Task: estimate the rev-vdW-DF2 result for a (001)-cut slab of Fe$_{2}$Pd$_{6}$Ag intermetallic (thickness: approx. 8 Å, indexing: ordered cell).
Answer: vacuum work function 4.6 eV

Task: estimate the DFT-PBEsol result for the (100) surface of AuSnSb2 (Cmmm) (11.8 Å film).
Answer: vacuum work function 4.1 eV

Q: What does mBEEF give for a 2D slab of titanium ditelluride (R$\bar{3}$m) (4L)?
A: The vacuum work function is 5.1 eV.
When TiTe2 (1T-CdI2 type, P-3m1) is measured, the work function is 5.5 eV ((001) face, very-low-energy electron diffraction).

Q: What does DFT-PBEsol give for the (111) surface of Mg2Rh6C (Fm-3m) (4.5 Å film)?
A: The vacuum work function is 4.8 eV.

Task: estimate the GAM result for a substitutional iron impurity at the manganese site in a sheet of manganese nickel oxide Mn$_{2}$NiO$_{8}$ (substituted fraction x = 1/6).
Answer: vacuum work function 7.3 eV

Q: What does DFT-HSE06 give for the (11-20) surface of Ti4GaSn (P-6m2) (6.9 Å film)?
A: The vacuum work function is 4.4 eV.

Task: estimate the DFT-r2SCAN result for the (100) facet of AuAg$_{4}$In intermetallic (C2/m) (thickness t = 4.3 Å) (remark: doubtful: the k-mesh, or the interpolation on it, may be too coarse).
Answer: vacuum work function 4.1 eV

Q: What does DFT-PBEsol give for the (10$\bar{1}$0) facet of Ta$_{2}$Fe$_{3}$Ga intermetallic (P6$_{3}$/mmc) (thickness t = 4.2 Å)?
A: The vacuum work function is 4.2 eV.

Task: estimate the vdW-DF-C09 result for the (110) surface of TiMnFeCo (F-43m) (6.1 Å film) (remark: doubtful).
Answer: vacuum work function 4.4 eV

Task: estimate the r²SCAN+SOC result for the (010) facet of Ag$_{2}$In intermetallic (Pnma) (thickness t = 6.3 Å).
Answer: vacuum work function 4.0 eV

Q: What does DFT-PBEsol give for the (110) facet of TaNb$_{2}$Mn$_{3}$ intermetallic (P4/mmm) (thickness t = 6.4 Å)?
A: The vacuum work function is 4.6 eV.

Q: What does GAM give for the (11$\bar{2}$0) facet of CoAgAl$_{2}$ intermetallic (P$\bar{3}$m1) (thickness t = 8.5 Å)?
A: The vacuum work function is 4.1 eV.

Task: estimate the r²SCAN+SOC result for the (001) facet of MgScPt intermetallic (Pnma) (thickness t = 12.4 Å).
Answer: vacuum work function 3.4 eV

Q: What does DFT-r2SCAN give for the (010) surface of Pt3Ni4 (Immm) (8.9 Å film)?
A: The vacuum work function is 5.1 eV.

Q: What does DFT-r2SCAN give for the (11$\bar{2}$0) facet of lithium niobium vanadium selenide Li$_{2}$NbVSe$_{4}$ (P$\bar{6}$m2) (thickness t = 3.4 Å)?
A: The vacuum work function is 4.8 eV.

Task: estimate the BLYP result for the (111) facet of titanium rhodium boride Ti$_{2}$Rh$_{6}$B (Fm$\bar{3}$m) (thickness t = 13.5 Å).
Answer: vacuum work function 4.6 eV

Task: estimate the r²SCAN+D3(BJ) result for the (10$\bar{1}$0) facet of magnesium yttrium nitride MgY$_{3}$N (R$\bar{3}$c) (thickness t = 5.9 Å).
Answer: vacuum work function 2.9 eV

Q: What does DFT-HSE06 give for the (100) facet of BaCaPt intermetallic (P4/nmm) (thickness t = 11.8 Å)?
A: The vacuum work function is 2.6 eV.

Task: estimate the HSE12s result for the (11$\bar{2}$0) facet of TiTaW intermetallic (P3m1) (thickness t = 4.5 Å).
Answer: vacuum work function 4.6 eV

Q: What does optB88-vdW give for the (100) facet of TiNb$_{4}$ intermetallic (C2/m) (thickness t = 6.7 Å)?
A: The vacuum work function is 4.0 eV.

Task: estimate the DFT-HSE06 result for the (10$\bar{1}$0) facet of barium copper arsenide BaCu$_{4}$As$_{2}$ (R$\bar{3}$m) (thickness t = 3.6 Å).
Answer: vacuum work function 3.5 eV

Task: estimate the DFT-HSE06 result for the (11-20) surface of Hf2Ta2CN3 (P-3m1) (4.6 Å film).
Answer: vacuum work function 4.0 eV

Task: estimate the DFT-PBEsol result for a (100)-cut slab of W$_{2}$Pt$_{4}$Ni$_{3}$ intermetallic (about 8 Å thick, orientation given in the ordered crystal's axes, with cobalt in place of the outermost nickel).
Answer: vacuum work function 4.4 eV

Q: What does optPBE-vdW give for the neutral selenium vacancy in a sheet of vanadium diselenide (36-atom supercell)?
A: The vacuum work function is 5.5 eV.

Q: What does HISS give for a (100)-cut slab of YMnSiN (about 7 Å thick, orientation given in the ordered crystal's axes, with nickel in place of the outermost manganese) (remark: doubtful: this k-mesh is coarse for a metal)?
A: The vacuum work function is 3.4 eV.

Q: What does DFT-HSE06 give for the (010) facet of Ni$_{3}$AgSn$_{2}$Bi intermetallic (Cm) (thickness t = 10.4 Å)?
A: The vacuum work function is 4.5 eV.

Task: estimate the DFT-HSE06 result for the Cu$_{2}$SiSe$_{4}$ (101) surface (I$\bar{4}$2m) (thickness t = 9.5 Å).
Answer: vacuum work function 5.9 eV

Task: estimate the DFT-PBEsol result for the (110) facet of VPd$_{2}$Cu intermetallic (P4/mmm) (thickness t = 9.6 Å).
Answer: vacuum work function 4.7 eV

Task: estimate the DFT-PBEsol result for the FeAsTe (110) surface (P2$_{1}$/c) (thickness t = 8.2 Å) (remark: doubtful).
Answer: vacuum work function 4.5 eV

Task: estimate the vdW-DF-cx result for a (0001)-cut slab of Nb$_{4}$W$_{3}$ intermetallic (approximately 13 Å thick, {111} in cubic notation, with vanadium replacing the outermost tungsten).
Answer: vacuum work function 4.1 eV

Q: What does HISS give for the (11-20) surface of Mg4PtSi2 (R-3m) (8.8 Å film)?
A: The vacuum work function is 4.0 eV.

Q: What does GAM give for the (110) facet of Mn$_{3}$Au$_{4}$ intermetallic (I4/mmm) (thickness t = 4.7 Å) (remark: not the ground state)?
A: The vacuum work function is 4.3 eV.